Computed values

Formula; Symmetry; Method; Atomic volume [Å3/atom]; expt.
MnSnF6; P-1; r2SCAN; 14.5; MnSnF6 (R-3): volume = 14.93 Å³/atom (diffraction)